Q: What does vdW-DF2 give for ScCl3 (space group No. 148)?
A: The ΔH_f is -2.42 eV atom⁻¹.
In the lab, it shows a formation enthalpy of -225.44 kcal/mol, or -2.444 eV/atom (298 K, solution calorimetry).

Task: estimate the HISS result for rhombohedral SbI3 (space group No. 148) (structure from r2SCAN with the rVV10 vdW correction).
Answer: theoretical minimum direct energy gap 2.80 eV
When SbI3 (R-3) is measured, the band gap is 2.3 eV.

Task: estimate the BEEF-vdW result for orthorhombic YF3 (space group No. 62).
Answer: cell length a 6.209 Å, unit-cell parameter b 6.989 Å and c-axis lattice parameter 4.889 Å
In experiments on it, a = 6.367, b = 6.858, c = 4.393 Å (orthorhombic beta-YF3 type, 293 K, Pnma setting, X-ray diffraction, on the paper's own axes).

Task: estimate the HSE06+D3 result for cervantite (SbO2).
Answer: cell length a 5.399 Å, unit-cell parameter b 4.781 Å and c-axis lattice parameter 11.712 Å
Experimentally, it has a = 5.444, b = 4.809, c = 11.769 Å (cervantite (orthorhombic), 300 K, powder XRD full-profile refinement, on the paper's own axes).

Task: estimate the HSEsol result for NiPS3 (space group C2/m).
Answer: Ni spin moment 1.51 μ_B
In the lab, NiPS3 (C2/m) shows an ordered moment of 1.05 μB (monoclinic layered honeycomb, for Ni, quoted from earlier experiment).

Task: estimate the B3LYP result for xenotime TbPO4 (remark: the highest polar mode's).
Answer: zone-center TO phonon frequency 1043 1/cm

Q: What does HSE06 give for Pt2B (space group No. 194)?
A: The ΔH_f is -0.25 eV atom⁻¹.

Task: estimate the PET-MAD (a learned potential that was trained on r²SCAN), at its own relaxed structure and not DFT's result for α-CdSO4 (space group Pmn21).
Answer: volume 12.3 Å^3/atom
Measurements on it find a volume of 12.12 Å³/atom (diffraction).

Q: What does r²SCAN+D3 give for Mo (space group No. 229)?
A: The cell length a is 3.137 Å.
Experiment gives Mo (Im-3m) a = 3.14 Å.

Task: estimate the r2SCAN result for SmBiW2O9 (space group No. 62).
Answer: cell length a 32.444 Å, unit-cell parameter b 5.670 Å and c-axis lattice parameter 4.005 Å
In experiments on it, a = 32.38, b = 5.664, c = 3.996 Å (293 K, diffraction, on the paper's own axes).

Q: What does revPBE give for mullite-type PbAlO(BO3)?
A: The ΔH_f is -2.16 eV atom⁻¹.

Q: What does r²SCAN0 give for rock salt VN?
A: The compression modulus is 273 GPa.
In experiments on VN (B1, Fm-3m), the bulk modulus is 268 GPa (film on MgO substrate, may not reflect bulk value).